First-principles data

MGGAC gives the (11-20) surface plane of barium silver phosphide BaAgP [P6_3/mmc] (11.1 Å thick layer) a calculated minimum vertical band gap of 0.729 eV.

LDA predicts that the (0 1 0) α-Li2IrO3 surface (8.4 Å thick layer) has a calculated minimum vertical band gap of 0.179 eV. In the lab, bulk Li2IrO3 (C2/m) shows a band gap of 0.34 eV (optical conductivity onset).